Computed values

crystal & symmetry & case & functional & remark & result & lab value \\
\hline
ZnCd3S4 & Pm, #6 & (001) biaxial strain, ε = -1% & GGA-PBE & - & electron effective mass m* 0.14 m_0 & - \\
zinc blende InN & - & uniaxial [111] strain of +2% & PET-OMat-S (machine-learned potential) & without LO-TO splitting & highest optical phonon frequency at Γ 429 cm⁻¹ & InN (F-43m): highest zone-centre phonon = 457 cm⁻¹ (film, Raman scattering) \\
Co2WTi & P4/mmm, #123 & - & MACE-MPA-0 (machine-learned potential) & - & Voigt–Reuss–Hill shear modulus 84.48 GPa; Hill Young's modulus EH 224.8 GPa; elastic stiffness constant C11 355.4 GPa; elastic stiffness constant C12 139.0 GPa; elastic stiffness constant C13 185.8 GPa; elastic stiffness constant C33 261.4 GPa & - \\
V3Se4S2 & - & free-standing 2D crystal & PW91 & - & calculated energy band gap 0.00 eV & - \\